DFT results

Formula & Space group & System & Method & Remark & Atomic volume [Å^3/atom] & measured \\
\hline
monoclinic MoWPt$_{4}$Pd$_{4}$ & P2$_{1}$/m & superlattice with 2/2 periodicity & MACE-MPA-0 (machine-learned potential) & - & 15.3 & - \\
TaNbCr3Co & P2/m & 1 + 1 superlattice & MACE-MPA-0 (machine-learned potential) & - & 13.6 & - \\
tetragonal Pd$_{2}$AlGa & P4/mmm & superlattice with 1/1 periodicity & rev-vdW-DF2 & - & 14.7 & - \\
tetragonal Zr$_{8}$NiPtAl$_{2}$ & P422 & - & HSE06 & - & 20.1 & - \\
tetragonal GeSe$_{2}$ & I$\bar{4}$2d & - & PBEsol & - & 26.8 & - \\
rock-salt CdTe & - & - & AM05 & - & 27.3 & CdTe (F-43m): volume 34.01 Å³/atom (diffraction) \\
orthorhombic SrCaRh$_{2}$O$_{2}$ & Pmmm & superlattice with 2/2 periodicity & PBEsol & - & 16.3 & - \\
orthorhombic PdAl & Pnma & - & r²SCAN & - & 14.4 & - \\
AgO & C2/m & - & r²SCAN+D3(BJ) & - & 13.0 & AgO (C2/c): volume 13.33 Å³/atom (diffraction) \\
TaNi4Zn & F-43m & - & MACE-MPA-0 (machine-learned potential) & - & 12.3 & - \\
Cd2Hg2SeTe3 & P3m1 & 2 + 2 superlattice & Stillinger-Weber (force field) & - & 32.2 & - \\
tetragonal Ti$_{2}$ZnCdMg$_{4}$ & P4/mmm & superlattice with 1/1 periodicity & HSE06 & not the ground state; doubtful & 19.6 & - \\